Simulation summary

According to r²SCAN, the (10-10) surface of 2H-SiC [P63mc] (10.7 Å film, hydrogen-capped) has an electron affinity of 1.99 eV.
According to GGA-PBEsol, C$_3$Ta$_2$V [Immm, orthorhombic] has a lattice constant a of 3.079 Å, a lattice constant b of 4.362 Å, a lattice constant c of 9.211 Å, a density of 12.05 g/cm³, a mean distance to the nearest neighbour of 2.154 Å and a shortest distance between two atoms of 2.142 Å.
At the SevenNet-0 (machine-learned potential) level, AsIn$_3$NSb [P3m1, trigonal] shows an elastic constant C44 of 9.00 GPa, a Poisson's ratio (Hill average) of 0.408, a Vickers hardness (empirical estimate) of 1.511 GPa, a longitudinal speed of sound in a polycrystal of 3.318 km/s, a transverse speed of sound in a polycrystal of 1.310 km/s and an elastic Debye temperature of 148.5 K.
According to LDA, Cd$_3$Mg$_3$S$_3$SeTe$_2$ [P31m, trigonal] has a volume of 26.8 Å³/atom.
At the GGA-PBEsol level, CaMgTe$_2$ [P3m1, trigonal] shows an elastic constant C33 of 43.64 GPa, an elastic constant C44 of 2.86 GPa, a Poisson's ratio (Hill average) of 0.426, a longitudinal speed of sound in a polycrystal of 3.227 km/s, a transverse speed of sound in a polycrystal of 1.155 km/s and an elastic Debye temperature of 116.1 K.
At the PET-OMAD-S (machine-learned potential) level, BaGePt [P2$_1$3, cubic] shows a formation energy of -0.88 eV/atom.
According to LDA, the rhombohedral Bi(0001) surface [R-3m, rhombohedral] (11.6 Å film) (remark: doubtful: it includes the strain energy of another functional's geometry) has a surface energy of 0.32 J/m2. In experiments on Bi (phase not stated), the mean surface energy is 0.55 J/m² (523 K, approximate value).
At the r²SCAN level, the CdGeP$_2$ chalcopyrite(110) surface (8.1 Å film) (remark: doubtful: it includes the strain energy of another functional's geometry) shows a surface energy of 0.72 J/m2.
According to GGA-PBE, a manganese-on-nickel substitution (next to 12 Ni) in Fe$_2$Ni$_3$ [R-3m, rhombohedral] (4.76% Mn) has a lattice constant a of 2.514 Å, a lattice constant c of 31.06 Å, a mean distance from the doped site to its 12 nearest neighbours of 2.530 Å and a change in volume per atom of 0.581 %.
According to LDA, the neutral antimony vacancy in Sb$_2$Te$_3$ [R-3m, rhombohedral] (35-atom cell, Sb-rich) (remark: doubtful: it includes the strain energy of another functional's geometry) has a formation energy of 1.83 eV.
According to HSE06@PBE, a nanosheet of 1T-SSeSn (3 layers) has a calculated band gap of 1.26 eV. As measured, SSeSn (alloy, P-3m1) has a band gap of 1.59 eV (nanostructure, diffuse reflectance).
At the GGA-PBEsol level, the neutral indium vacancy in AlInSb$_2$ [I-42d, tetragonal] (32-atom cell, from the pure elements) (remark: doubtful) shows a formation energy of 2.31 eV.